When CaF2-type PtIn₂ is calculated with DFT (PBE), the bulk modulus is 90 GPa.

When Cu₂AuAg in Pmm2, #25 is calculated with EAM (force field), the bulk modulus is 133 GPa.

When ordered ZnIn₀.₅Al₁.₅O₄ in R-3m, #166 is calculated with SevenNet-0 (machine-learned potential), the bulk modulus is 168 GPa.

When L12 PtNi₃ is calculated with MACE-MPA-0 (machine-learned potential), the bulk modulus is 213 GPa.

When Mn₃Cu₃SbP₂ in P-6, #174 is calculated with MACE-MPA-0 (machine-learned potential) (remark: not the ground state), the bulk modulus is 69 GPa.

When Sb in R-3m is calculated with vdW-DF, the bulk modulus is 46 GPa. Measurements on Sb (trigonal, R-3m) find a bulk modulus of 42 GPa.

We ran SevenNet-l3i5 (machine-learned potential) on Sr2ScNbO6 in P4/mmm and found that its bulk modulus is 146 GPa.

We ran MACE-MPA-0 (machine-learned potential) on TiMoN₂ in R-3m, #166 and found that its bulk modulus is 278 GPa.

We ran DFT (r2SCAN) on Au in Fm-3m and found that its bulk modulus is 155 GPa. Experiment gives it a bulk modulus of 173.2 GPa (298 K, isothermal).

When CaCuS₂ in P4/mmm, #123 is calculated with DFT (PBEsol), the bulk modulus is 70 GPa.

When AgAu7 in Fm-3m is calculated with PET-OMat-S (machine-learned potential), the bulk modulus is 127 GPa.

We ran DFT (PBE) on InNaS in P4/mmm, #123 and found that its bulk modulus is 22 GPa.

We ran CHGNet 0.3.0 (machine-learned potential) on CsCl-type cobalt aluminide and found that its bulk modulus is 170 GPa. Measurements on it find a bulk modulus of 162 GPa.

When ordered AlP₀.₂₅As₀.₅Sb₀.₂₅ in Pm, #6 is calculated with DFT (PBE), the bulk modulus is 64 GPa.

We ran PET-OMAD-S (machine-learned potential) on ordered Sc₀.₄In₀.₄Al₀.₂N in R3m, #160 and found that its bulk modulus is 192 GPa.

When CrNbC₂ in P-6m2, #187 is calculated with MACE-MPA-0 (machine-learned potential), the bulk modulus is 304 GPa.

When SrCaVO₄ in I4mm, #107 is calculated with SevenNet-0 (machine-learned potential), the bulk modulus is 135 GPa.

When Na₂YTe₂F in Cmmm, #65 is calculated with DFT (PBEsol), the bulk modulus is 39 GPa.

We ran CHGNet 0.3.0 (machine-learned potential) on otavite (CdCO3) in R-3c and found that its bulk modulus is 81 GPa. In the lab, it shows a bulk modulus of 97 GPa.

When NbN in I41md is calculated with CHGNet 0.3.0 (machine-learned potential), the bulk modulus is 442 GPa. In the lab, NbN (hexagonal epsilon-NbN, P63/mmc) shows a bulk modulus of 360 GPa (powder, synchrotron XRD in diamond-anvil cell).

We ran DFT (PBE) on ordered Sn₀.₂₅Si₀.₇₅C in P-43m, #215 and found that its bulk modulus is 187 GPa.

We ran PET-MAD-S 1.6 (machine-learned potential) on ordered TiSi₀.₅Ge₀.₅ in C2/m, #12 and found that its bulk modulus is 123 GPa.

We ran PET-OMAD-S (machine-learned potential) on Ti₂NbN₃ in I4/mmm, #139 and found that its bulk modulus is 258 GPa.

When Li2TiTeO6 in R3 is calculated with MACE-MPA-0+D3(BJ) (machine-learned potential), the bulk modulus is 138 GPa.

We ran DFT (PBE) on Sn₃Se₂Te in P-3m1, #164 and found that its bulk modulus is 46 GPa.

When Li₃BiSe₃ in R3c, #161 is calculated with PET-MAD-S 1.6+D3(BJ) (machine-learned potential), the bulk modulus is 26 GPa.

We ran PET-OMat-S (machine-learned potential) on In6AlSb5As2 in R3m and found that its bulk modulus is 41 GPa.

We ran SevenNet-0 (machine-learned potential) on GeSn2N4 in R3m and found that its bulk modulus is 160 GPa.

We ran MACE-MPA-0+D3(BJ) (machine-learned potential) on Cd₄Hg₂SeS₅ in P3m1, #156 and found that its bulk modulus is 54 GPa.

We ran CHGNet 0.3.0 (machine-learned potential) on K2NiF6 in Fm-3m and found that its bulk modulus is 23 GPa.

When TiO in Pm-3m is calculated with DFT (PBE), the bulk modulus is 208 GPa.

When TaNbC2 in P-3m1 is calculated with SevenNet-l3i5 (machine-learned potential), the bulk modulus is 269 GPa.